When LaRh3 [R-3m] is calculated with PET-OMat-S (machine-learned potential), the volume per atom is 18.4 Å^3/atom. As measured, LaRh3 (R-3m) has a volume of 18.06 Å³/atom (diffraction).

When theta-alumina is calculated with WC, the volume per atom is 9.5 Å^3/atom. As measured, it has a volume of 9.37 Å³/atom (diffraction).